Computed values

| compound | space group | case | functional | remark | result | measured |
|---|---|---|---|---|---|---|
| Ag2Nb3S6Te | Amm2 | - | LDA | - | density of states within about 0.4 eV of the Fermi energy 0.398 states/eV per atom | - |
| K2LiMnF6 | Fm-3m | - | PBE | - | magnetic moment 0.40 μB per atom | - |
| MgPbHfTiO6 | Amm2 | pressurized to 6 GPa | r2SCAN | - | CBM effective mass 0.95 m₀ | - |
| rock-salt GaN | - | -0.8% [111] uniaxial strain | PBE | - | CBM effective mass 0.22 m₀ | unstrained GaN (P63mc): electron mass 0.2 m_e |
| W2TeO9 | Cmmm | - | r2SCAN | - | theoretical band gap Eg 0.99 eV | - |
| TaVO5 | P21/m | - | PBEsol | - | mean distance between the vanadium site and the 6 closest atoms 1.916 angstrom | - |
| La2Ag2ZnSn | Pc | - | PBEsol | - | volume 24.0 Å³/atom | - |
| Mg2PbGeO4 | Cm | - | rev-vdW-DF2 | - | formation energy -1.97 eV atom⁻¹ | - |
| PtS2 | P-3m1 | +1% [1-100] uniaxial strain | GFN1-xTB (tight binding) | - | E(ε) − E(0) -193.2 meV atom⁻¹; uniaxial tensile stress (negative in compression) -2.903 GPa | - |
| CdNiO2 | P3m1 | - | PBEsol | - | volume 13.3 Å³/atom | - |
| face-centered cubic Pd | - | - | r2SCAN | - | volume 15.0 Å³/atom | volume 14.71 Å³/atom (diffraction) |
| Y6InAlN8 | C2/m | - | PBEsol | - | theoretical band gap Eg 0.61 eV | - |
| cubic GaSb | - | pressurized to 2 GPa | PBEsol | - | enthalpy relative to the R-3m phase -214.0 meV atom⁻¹ | - |
| TiGe | F-43m | - | HSEsol | - | theoretical direct gap Eg,dir 0.635 eV | - |
| Ti6CN5 | P2/m | - | MACE-MPA-0 (machine-learned potential) | - | volume 9.6 Å³/atom | - |
| Co3V2Si4 | P-3m1 | - | r2SCAN | - | density of states within about 0.2 eV of the Fermi energy 0.289 states/eV per atom | - |
| FeRh6B3 | Cm | - | PBE | - | volume 11.6 Å³/atom | - |
| Al3NP2 | P3m1 | - | PBE | - | Hill-averaged shear modulus GH 47.60 GPa; VRH-averaged elastic modulus E 122.8 GPa; elastic stiffness c11 155.8 GPa; elastic stiffness c12 65.91 GPa; elastic stiffness c13 54.49 GPa; elastic stiffness c33 223.2 GPa | - |
| cubic Laves phase ZrZn2 | - | - | PBEsol | - | volume 16.0 Å³/atom | volume 16.86 Å³/atom (diffraction) |
| MgFBr | P63/mmc | - | optB88-vdW | - | volume 24.1 Å³/atom | - |
| Re4Co3B4 | P4/mbm | - | PBE | - | formation energy -0.24 eV atom⁻¹ | - |
| Sr2PbNbO6 | I4/m | - | r2SCAN | - | formation energy -2.59 eV atom⁻¹ | - |
| Mg4HfSiO8 | C2/m | pressurized to 4 GPa | r2SCAN | - | longest Si bond length in the first coordination shell 1.874 angstrom; relative volume change -2.332 % | - |
| Pd2AuHg | Fm-3m | - | PBE | - | density of states within about 0.2 eV of the Fermi energy 0.289 states/eV per atom; average band velocity magnitude at EF 8.143 10⁵ m/s | - |
| B2 PdAl | - | +1% biaxial strain parallel to (110), zero out-of-plane strain | PBEsol | without LO-TO splitting | highest phonon wavenumber at q = 0 (without LO–TO splitting) 234 cm-1 | - |
| PbSn4S5 | I4/mmm | +1% uniaxial strain along [110] | PBEsol | - | mean transverse strain ε_trans -0.087 % | - |
| hexagonal WC | - | - | PBEsol | - | volume 10.3 Å³/atom | volume 10.38 Å³/atom (300 K, diffraction) |
| In4AlSb2As3 | C2 | - | PBEsol | - | ρ 5.373 g/cc; ⟨dNN⟩ 2.595 angstrom; unit-cell parameter a 13.78 angstrom; b 6.195 angstrom; lattice constant c 9.741 angstrom; lattice parameter β (conventional cell) 134.8 degrees | - |
| In2GaAlS6 | R3 | - | PBE | - | CBM effective mass 0.11 m₀ | - |
| rutile VO2 | P42/mnm | +1.2% biaxial strain in the (001) plane | revTPSS | - | density of states within about 0.2 eV of the Fermi energy 0.491 states/eV per atom; spin polarization near the Fermi level 99.57 %; maximum local spin moment 1.071 μB | - |
| SrAg2ZrSe4 | Cmm2 | - | PBE | doubtful | average ε∞ 8.256 | - |
| InGaAlN3 | Cm | -2.4% [100] uniaxial strain | PET-MAD-S 1.6 (machine-learned potential) | - | E(ε) − E(0) 5.857 meV atom⁻¹; uniaxial tensile stress (negative in compression) -6.291 GPa | - |